DFT results

- barium copper oxide BaCu3O4 (space group Pm-3n): DFT (PBEsol) spectral reflectance at 589 nm 28.33 %, n(589 nm) 1.926, optical extinction coefficient at a wavelength of 589 nm 1.479, n(193 nm) 1.206, optical extinction coefficient at a wavelength of 193 nm 0.779, lowest ω_opt(Γ) (< 0 if imaginary) 98.32 1/cm
- half-Heusler ZrNiSn: SevenNet-0 (machine-learned potential) isotropic shear modulus μ (Hill approximation) 30.05 GPa, Young's modulus E in the Hill approximation 83.01 GPa, C11 169.8 GPa, C12 89.70 GPa, C44 24.77 GPa, Poisson's ratio (Voigt–Reuss–Hill average) 0.381; vs expt.: shear modulus = 75.1 GPa (half-Heusler, isotropic polycrystal, printed as c44, RUS), Young's modulus = 241.1 GPa (half-Heusler, polycrystal, nanoindentation), Poisson's ratio = 0.249 (half-Heusler, polycrystal, RUS)
- In3PAs2 (space group P4/mmm): MACE-MPA-0 (machine-learned potential) volume per atom 23.1 Å3/atom
- ilmenite-type NiTiO3: PBEsol+SOC (remark: not the ground state) largest atomic spin magnetic moment 1.501 μ_B, magnitude of the largest atomic orbital magnetic moment 0.144 μ_B; vs expt.: ordered moment = 2.3 μB (for Ni, neutron diffraction)
- niobium manganese gallium carbide NbMn3Ga2C2 (space group P3m1), spins alternating (11-20) planes: DFT (r2SCAN) net magnetization 0.00 μ_B/atom
- UPt2In intermetallic (space group I4/mmm), +1% biaxial strain in the (001) plane: LDA (VWN) electronic density of states near the Fermi level (within about 0.4 eV) 1.794 states/eV per atom, largest atomic spin magnetic moment 1.333 μ_B
- FePt3Cd2 (space group P4/mmm), on the lattice of FePt3Zn2: DFT (r2SCAN) net magnetization 0.61 μ_B/atom
- indium ruthenium aluminum oxide In2RuAlO6 (space group R-3): DFT (PBEsol) volume per atom 10.7 Å3/atom
- MoW2Se3Te3 (space group P3m1), at 3 GPa: r2SCAN+rVV10 volume per atom 21.9 Å3/atom
- W4Mn3 (space group R-3m): DFT (r2SCAN) (remark: doubtful) net magnetization 0.41 μ_B/atom
- Ge3Cl2Br4 (space group P-3m1), +3.6% biaxial strain in the (0001) plane: B3PW91 calculated E_gap 3.32 eV
- gallium aluminum indium nitride Ga4AlInN6 (space group Cmmm), +1.6% uniaxial strain along [001]: DFT (r2SCAN) volume per atom 9.9 Å3/atom
- TiN (space group I4/mmm): PBEsol+DMFT largest screened d-shell local moment in the paramagnetic phase 0.076 μ_B, max. instantaneous d moment 1.427 μ_B, quasiparticle mass renormalisation 1.186
- TiScBr6 (space group R-3): optB88-vdW net magnetization 0.12 μ_B/atom
- Ti5Co intermetallic (space group P4/mmm): DFT (PBEsol) C13 109.0 GPa, C33 153.9 GPa, C44 69.31 GPa, largest atomic spin magnetic moment 0.341 μ_B, Poisson's ratio (Voigt–Reuss–Hill average) 0.328, polycrystalline longitudinal sound velocity 6.081 km s⁻¹
- CdAu2Ga (space group P63/mmc): SevenNet-l3i5 (machine-learned potential) isotropic shear modulus μ (Hill approximation) 11.13 GPa, Young's modulus E in the Hill approximation 32.01 GPa, C11 114.3 GPa, C12 92.18 GPa, C13 76.18 GPa, C33 86.44 GPa
- FePd2Co2Pt4 intermetallic (space group Cm), on the lattice of FeCu2Co2Pt4: BEEF-vdW net magnetization 0.94 μ_B/atom
- AlGaSnBi2 intermetallic (space group P42/mmc): PET-OMat-S (machine-learned potential) formation energy 0.15 eV per atom
- ordered In0.4Al0.6As0.8Sb0.2 (space group Imm2): hybrid DFT (HSE06) calculated E_gap 1.25 eV
- TiAgAl intermetallic (space group P63/mmc): optB88-vdW formation energy -0.17 eV per atom
- manganese germanide Mn3Ge (space group Pm-3m): DFT (r2SCAN) (remark: doubtful) volume per atom 13.5 Å3/atom
- C10H18Br2N4S2Sn (space group P-1), +2.4% uniaxial strain along [010]: r2SCAN+D3(BJ) b-axis length 7.424 Å, mean nearest-neighbor separation 1.216 Å; vs expt.: C10H18Br2N4S2Sn (P-1): a = 8.641, b = 7.236, c = 7.337 Å (293 K, X-ray diffraction, on the paper's own axes)
- lithium cobalt chromium oxide Li2CoCrO4 (space group C2/m), +1.5% uniaxial strain along [001]: DFT (PBEsol) net magnetization 0.00 μ_B/atom
- ScMg5 intermetallic (space group Cm), at 1 GPa: DFT-LDA calculated E_gap 0.00 eV